Calculated properties

Calculations on PtHg (space group P4/mmm, #123) with HSEsol yield a cell volume per atom of 17.0 Å³/atom. In the lab, PtHg (P4/mmm) shows a volume of 16.88 Å³/atom (diffraction).